First-principles data

At the HSE06 level, Lu2SiO5 (P21/c) shows a calculated minimum direct energy gap of 6.67 eV. Experimentally, Lu2SiO5 (C2/c) has an optical gap of 6.6 eV (8 K). According to HSE06, O4 Rb3 Ta1 (Pnma) has a calculated minimum direct energy gap of 5.19 eV and a calculated electronic band gap Eg with SOC included of 5.16 eV. At the HSE06 level, Mn2 O5 Ti1 (Cmc21) shows a calculated minimum direct energy gap of 2.77 eV and an energy above the convex hull of competing phases of 49 meV per atom. According to HSE06+D3, Ge1 Si3 (I-42d) has a calculated minimum direct energy gap of 1.13 eV, a calculated electronic band gap Eg with SOC included of 1.00 eV, a ρ of 3.24 g/cm^3 and an energy above the convex hull of competing phases of 9 meV per atom.